Calculated properties

PbMg4SeTe4 (I4/mmm), at 2 GPa; r²SCAN; lattice constant a: 4.196 Å; lattice constant c: 29.58 Å; density: 5.700 g/cm³; mean distance to the nearest neighbour: 2.892 Å; shortest distance from Pb to its first shell of neighbours: 2.967 Å; longest distance from Pb to its first shell of neighbours: 3.101 Å
Co4Ni2Al3In3 (I4/mmm); r²SCAN; density of states within about 0.4 eV of the Fermi level: 0.499 states/eV per atom; spin polarisation near the Fermi level: -11.62 %; highest zone-centre vibration of the computed cell: 292.6 cm⁻¹; largest spin moment on one atom: 0.909 μB; energy of mixing from Co2NiAl3 and Co2NiIn3 in the P4/mmm structure: 80.27 meV/atom
tetragonal LaPtGaN (P4/nmm, #129); PET-OMAD-S (machine-learned potential); volume: 17.4 Å³/atom
tetragonal ordered In0.8Al0.2As (I-4m2, #119); PET-OMat-S (machine-learned potential); shear modulus (Hill average): 27.69 GPa; Young's modulus (Hill average): 70.46 GPa; elastic constant C11: 93.73 GPa; elastic constant C12: 21.53 GPa; elastic constant C13: 39.51 GPa; elastic constant C33: 75.32 GPa
tetragonal germanium disulfide (P42/nmc, #137); rev-vdW-DF2; calculated band gap: 0.87 eV; vs measured: GeS2 (phase not stated): band gap 3.4 eV
orthorhombic VIn3O4Cl4 (Fmm2, #42); BEEF-vdW; largest spin moment on one atom: 1.838 μB
tetragonal Ti3Ir2Pt (P4/mmm, #123), under biaxial strain of +2.4% in the (001) plane, other dimensions fixed; GGA-PBEsol (remark: without LO-TO splitting); highest zone-center phonon frequency: 285 cm-1
monoclinic lithium peroxide (C2/m, #12), under uniaxial strain of -3.6% in the [010] direction; r²SCAN; longest distance from O to its first shell of neighbours: 1.514 Å; mean transverse strain: 1.150 %
Ga2AlP3 (C222), on the lattice of Ga2AlAs3; r²SCAN; calculated band gap: 1.72 eV
monoclinic TiCr5 (C2/m, #12), (010) in-plane biaxial strain of -0.8%; HSE; volume: 11.7 Å³/atom
tetragonal ordered In0.5Al0.5Zr3 (P4/mmm, #123); GGA-PBEsol; phonon-limited resistivity at 300 K: 36.3 μΩ cm
orthorhombic TaV2W3 (Amm2, #38); r²SCAN; density: 15.04 g/cm³; mean distance to the nearest neighbour: 2.683 Å; lattice constant a: 4.453 Å; lattice constant b: 4.394 Å; lattice constant c: 9.415 Å; mean distance from the V site to its 14 nearest neighbours: 2.893 Å
KAuS (Cmcm); r²SCAN; volume: 27.5 Å³/atom; vs measured: volume 26.89 Å³/atom (diffraction)
Ti2ZrS3Se3 (P3m1), at 2 GPa; HSE06+D3(BJ); density of states within about 0.2 eV of the Fermi level: 0.109 states/eV per atom
alpha-molybdenum monoboride; GGA-PBEsol; formation energy: -0.57 eV/atom; vs measured: formation enthalpy -0.5384 eV/atom (powder, 298 K)
rhombohedral AgCu (R-3m, #166); PET-OMAD-S (machine-learned potential); lowest optical phonon at the zone centre (negative if imaginary): 104.6 cm⁻¹